Calculated properties

r2SCAN+rVV10 gives orthorhombic Ni2TaTe2 (Pnma) a volumetric mass density of 9.27 g/cc, an energy relative to the most stable decomposition products of 4 meV/atom, an atomization energy per atom of 4.98 eV atom⁻¹ and a D(E_F) of 0.47 per eV per atom.
strained cells' levels (r2SCAN, without spin-orbit coupling) gives rock-salt MgSe a hole deformation potential of 1.3 eV.
r²SCAN predicts that Zn3Al24O40 (Cm) has a modulus of rigidity of 102 GPa and a Young's modulus of elasticity of 263 GPa.
r²SCAN predicts that β-cristobalite SiO2 (Fd-3m) has an average volume per atom of 16.9 A^3/atom. Experiment gives it a volume of 15.04 Å³/atom (diffraction).
r2SCAN+rVV10 predicts that rhombohedral ordered Hf0.5Zr0.5S (R-3m) has a bulk modulus B_0 of 151 GPa.
r²SCAN gives the (14-50) facet of rhombohedral Bi3YO6 (R-3) an E_surf of 0.42 J/m^2.
r²SCAN gives cubic Al3Zr3N (Fd-3m) a modulus of rigidity of 95 GPa and a Young's modulus of elasticity of 233 GPa.
r2SCAN+rVV10 gives Ti2NbBi (P42/mmc) a total magnetic moment per atom of 0.44 μB per atom.
r²SCAN gives CaSnO3 (R-3) (temperature: 300) a phonon thermal conductivity along the c axis at 300 K from r2SCAN Boltzmann transport calculations of 9.51 W m⁻¹ K⁻¹. In experiments on CaSnO3 (Pnma), the thermal conductivity is 3.02 W/(m K) (317.9 K, specimen density 5.08 g/cm3, 0.57% water absorption, second run).
r²SCAN predicts that L10 IrMn has a volumetric mass density of 15.08 g/cc, an energy relative to the most stable decomposition products of -130 meV/atom and a D(E_F) of 0.48 per eV per atom.
HSE gives tetragonal VGaO4 (I-4) an average volume per atom of 20.4 A^3/atom.
HSE06+D3 gives 3R-ZrCl2 a computed minimum direct band gap of 2.09 eV, a bandgap calculated with spin–orbit coupling (SOC) of 1.35 eV, a volumetric mass density of 4.41 g/cc and an energy relative to the most stable decomposition products of -111 meV/atom.
HSE06+D3 predicts that YVO2(SeO3)2 (Aem2) has a computed minimum direct band gap of 2.73 eV, a bandgap calculated with spin–orbit coupling (SOC) of 2.71 eV, a volumetric mass density of 4.71 g/cc and an energy relative to the most stable decomposition products of 12 meV/atom. Experimentally, it has a band gap of 2.7 eV (powder, UV-vis diffuse reflectance). Experimentally, YVO2(SeO3)2 (phase not stated) has a density of 4.571 g/cm³ (orthorhombic, space group Amb2 setting, X-ray diffraction).
r2SCAN+U with independent particles and HSE06's gap, where absorption reaches 1 per μm predicts that CrVO4-type TiPO4 (gap: HSE06, wavelength: 193, thickness: 500) (remark: by direct transitions alone, 0.21 eV above the indirect gap) has an absorption onset (α = 1 μm⁻¹) of 3.45 eV.
strained cells' stresses (r2SCAN) predicts that Zn2SiTe4 (I-4) (temperature: 600, bands: hse06, carriers: electrons, doping: 19) has a longitudinal elastic modulus (AMSET input) of 67 GPa.
r²SCAN gives orthorhombic ordered V5Ge1.5Si1.5 (Fmm2) (remark: the magnetic order is undecided) a maximum local moment m_max of 0.68 μ_B, a magnetisation μ_0M of 0.00 T, a magnitude of the spin polarization at the Fermi level of 0.00 % and a ferromagnetic stabilization energy relative to the lowest competing magnetic order of -3 meV per magnetic atom.